Computed values

Hf2GaSi (space group Pmn21, orthorhombic) by PET-OMat-S (machine-learned potential) → bulk modulus K 135 GPa
CoNiCu (space group P3m1), (11-20) surface, 6.2 Å film by PBE → average DOS within approximately ±0.2 eV of the Fermi level 1.048 states/eV per atom, spin polarization near the Fermi level -69.91 %, maximum atom-resolved spin moment 2.006 μB
NbMoS4 (space group Cm, monoclinic), nanosheet, 1 layer by PBEsol → work function 6.1 eV
GeBi2Te4 (space group R3m, rhombohedral), nanosheet, 1 layer by rev-vdW-DF2 → average nearest-neighbor distance ⟨d_NN⟩ 3.029 angstrom, vertical distance between the top and bottom atoms 11.30 angstrom, cell parameter a 4.309 angstrom
YCI (space group C2/m, monoclinic) by optB88-vdW → computed energy gap 0.0 eV [experimental value: band gap = 0 eV (a metal, no gap)]
TiO2(B) (space group C2/m), (100) surface, 11.6 Å film by PBE → electron affinity 4.4 eV [experimental value: TiO2 (phase not stated): electron affinity = 3.9 eV]
Ba2NbTiO6 (space group P4/mmm, tetragonal), neutral missing O atom (next to 1 Nb and 1 Ti), 30-atom cell, from the pure elements by PBEsol → formation energy 6.2 eV
NbVO5 (space group Cm, monoclinic) by HSE03 → computed energy gap 2.9 eV
TiSiO4 (space group Cmmm, orthorhombic), (100) facet, 9.4 Å film by PBE → computed E_g^dir 0.729 eV
ordered Si1.5Ge0.5C (space group I-4m2, tetragonal), As on the Ge site, 1 in 5 by r2SCAN+rVV10 (remark: doubtful: it includes the strain energy of another functional's geometry) → energy of substitution -0.2 eV
FeCl2 (space group R-3m, rhombohedral), nanosheet, 1 layer by PBEsol → work function 5.1 eV
zinc-blende ZnSe, (110) facet, 8.1 Å film by PBE → valence band maximum below the vacuum level 5.7 eV [experimental value: ionisation energy = 6.82 eV ((110) face)]
Si2CGe (space group P3m1, trigonal), (11-20) facet, 3.4 Å film by LDA (remark: doubtful: it includes the strain energy of another functional's geometry) → γ_surf 0.6 J/m2
wurtzite AlP (space group P63mc), (10-10) surface, 13.5 Å film by PBE → γ_surf 0.8 J/m2
L11 NiCu (space group R-3m), (11-20) surface, 7.4 Å film by PBE → average DOS within approximately ±0.2 eV of the Fermi level 1.210 states/eV per atom
RbZnBr3 (space group P63/mmc, hexagonal), (10-10) facet, 19.1 Å film by PBEsol → γ_surf 0.1 J/m2
NiCu2Al (space group P2/m, monoclinic), Au on the Cu site (next to 2 Al, 6 Cu and 4 Ni), under +3.6% of biaxial strain in the (010) plane (on the ordered crystal's own axes), 25% Au by r²SCAN → average DOS within approximately ±0.4 eV of the Fermi level 0.439 states/eV per atom
Cd2SSe (space group Pmn21) by WC → volume 26 Å^3/atom
InGaAl2Sb4 (space group Cm, monoclinic) by HSE06@PBE → computed energy gap 1.1 eV
Na2ClF (space group P4/mmm, tetragonal), (110) facet, 8.0 Å film by PBE → electron affinity 1.7 eV
monoclinic HfO2 (space group P21/c, monoclinic), (001) facet, 7.8 Å film by PBE → valence band maximum below the vacuum level 7.2 eV
Bi3SbS2TeSe3 (space group Cm, monoclinic) by optB88-vdW (remark: doubtful: the gap is so narrow that the bands may be inverted) → conduction-band effective mass 0.28 m_0
LaRu2P2 (space group I4/mmm, tetragonal) by MS2 → average DOS within approximately ±0.4 eV of the Fermi level 0.481 states/eV per atom
rock-salt LuBi, (001) facet, 9.3 Å film by PBE (remark: doubtful) → work function 3.8 eV